Crystal, Space group, Case, Functional, Remark, Result, experimental value
NaCd2InTe4, I-4, -, r2SCAN+rVV10, -, density 5.04 g/cm³; energy above competing phases 35 meV/atom; cohesive energy 2.63 eV/atom, -
wakefieldite (YVO4), -, -, HSE06, -, "highest vibration at Γ, without the longitudinal shift, in HSE06 938 cm⁻¹; strength of the strongest infrared line in HSE06 2881 km/mol per formula unit; strength per volume of all the infrared lines in HSE06 75.92 km/mol per Å³; share of the strongest infrared line in the strength of all, in HSE06 48 %; frequency of the strongest infrared line in HSE06 800 cm⁻¹", "highest zone-centre phonon = 891 cm⁻¹ (powder, FT-Raman)"
Ag2CuSbTe4(102) slab, I-42m, -, r2SCAN+rVV10, -, surface energy 0.34 J/m2, -
HfTi4N4, I4/m, -, r2SCAN, -, magnetic moment 0.00 μB/atom, -
CaCuSn, Imm2, -, G₀W₀@r2SCAN, -, lifetime of electrons at 2 eV by G0W0 8.9 fs; inelastic mean free path of electrons at 2 eV by G0W0 3.05 nm; inelastic mean free path of electrons at 5 eV by G0W0 0.5 nm; lifetime of holes at 2 eV by G0W0 5.9 fs; inelastic mean free path of holes at 2 eV by G0W0 2.1 nm, -
Sc4Ge3, I-43d, -, HSE06, "without scattering by electrons; metallic, and in good metals electrons carry most of the heat; the lattice part leaves out scattering by electrons, so may be too high", lattice thermal conductivity along a at 300 K by the Boltzmann equation in HSE06 5.69 W/(m K); lattice thermal conductivity along b at 300 K by the Boltzmann equation in HSE06 5.69 W/(m K); lattice thermal conductivity along c at 300 K by the Boltzmann equation in HSE06 5.69 W/(m K); mean lattice thermal conductivity with one isotope of each element at 300 K by the Boltzmann equation in HSE06 5.82 W/(m K); lattice thermal conductivity in its best direction at 300 K by the Boltzmann equation in HSE06 5.69 W/(m K), -
CaY2O4, Fd-3m, -, r2SCAN, -, "electronic permittivity 3.47; lowest optical vibration at Γ 94 cm⁻¹; highest vibration at Γ, with the longitudinal shift 588 cm⁻¹", -
ZnBeO2, Pna21, temperature: 300, r2SCAN, -, lattice thermal conductivity along c at 300 K by the Boltzmann equation in r2SCAN 24.08 W/(m K); rise in the lattice thermal conductivity in r2SCAN at 300 K with one isotope of each element 5.0 %, -